DFT results

* orthorhombic Hg2Mg2S3Te in Pmmm: rev-vdW-DF2 volume 22 A^3/atom
* tetragonal Au4CoRu4 in I4/mmm, (100)-plane biaxial strain: -1.2%: DFT-PBEsol volume 15 A^3/atom
* orthorhombic Ag2FeSc6 in Amm2, (010)-plane biaxial strain: +0.8%: DFT-PBEsol volume 20 A^3/atom
* rhombohedral HfNbS6V in R3: rev-vdW-DF2 volume 19 A^3/atom
* orthorhombic GeSiTi2 in Pmmm: DFT (LDA) volume 15 A^3/atom
* rhombohedral Co2Ni2RuSi10 in R3m: DFT (r2SCAN) volume 13 A^3/atom
* trigonal C6Si3TaTi2 in P3m1: DFT (LDA) volume 12 A^3/atom
* trigonal CdGeO6Te in P312: DFT (LDA) volume 12 A^3/atom
* B5AlN4P2 in R3, +0.5% biaxial strain in the (0001) plane: GFN1-xTB (tight binding) volume 9 A^3/atom
* tetragonal Al3Co4Si in P4/mmm, under 10 GPa: SevenNet-0 (machine-learned potential) volume 11 A^3/atom
* monoclinic Nb4Ti in C2/m: DFT-PBEsol volume 17 A^3/atom
* trigonal Bi2PrZn3 in P-3m1, (0001)-plane biaxial strain: +2.4%: DFT-PBEsol volume 23 A^3/atom
* monoclinic AlAuCdTe3 in Cm: hybrid DFT (HSE06) volume 32 A^3/atom
* tetragonal GaNi6Ti in P4/mmm: hybrid DFT (HSE06) volume 11 A^3/atom
* tetragonal CdKO2Rb in I4mm, (001)-plane biaxial strain: +3%: DFT (r2SCAN) volume 24 A^3/atom
* hexagonal GaLaZn in P63/mmc: DFT (r2SCAN) volume 23 A^3/atom
* Pt3Cu4 in R3m: DFT-PBEsol volume 13 A^3/atom
* orthorhombic Ag3AlF8 in C222, -2% [100] uniaxial strain: DFT (r2SCAN) volume 15 A^3/atom
* tetragonal Ni4PtSi6W in P4mm: DFT-PBEsol volume 12 A^3/atom
* triclinic C10H6Br2AgCl4N2 in P-1, under 1 GPa: rVV10 volume 14 A^3/atom
* trigonal Sn4Te10V in P-3m1: r²SCAN+D3(BJ) (remark: doubtful: it relaxed to a cell whose proportions differ from the given one's by over 8%) volume 31 A^3/atom
* trigonal Cd3Rh2 in P-3m1: HSE12s volume 19 A^3/atom
* PbV2O6 in P-31m: DFT (r2SCAN) volume 13 A^3/atom
* orthorhombic Cu2SeTe2Ti in Cmc21: DFT-PBEsol volume 20 A^3/atom
* Cr3Si-type PtV3, (001)-plane biaxial strain: +2%: DFT (r2SCAN) volume 14 A^3/atom [experiment: unstrained PtV3 (Pm-3n): volume = 13.95 Å³/atom (diffraction)]
* La2PAs in P4/mmm: hybrid DFT (HSE06) volume 28 A^3/atom
* monoclinic C26H8F4N4S2 in P21/c, under 1 GPa: r²SCAN+D3(BJ) volume 11 A^3/atom [experiment: C26H8F4N4S2 (P21/c) at ambient pressure: volume = 12.05 Å³/atom (298 K, diffraction)]
* ZrMoN2 in P4/mmm: optB88-vdW volume 11 A^3/atom
* orthorhombic CrIrTe in Cmcm, under 6 GPa: r²SCAN+D3(BJ) volume 18 A^3/atom
* rhombohedral ClHSTi in R3m, (0001)-plane biaxial strain: +1.6%: r²SCAN+D3(BJ) volume 15 A^3/atom
* rhombohedral PoSe2 in R-3m: DFT (LDA) volume 27 A^3/atom
* trigonal H6MgSr2 in P-3m1, +1% [11-20] uniaxial strain: PET-MAD-S 1.6+D3(BJ) (machine-learned potential) volume 12 A^3/atom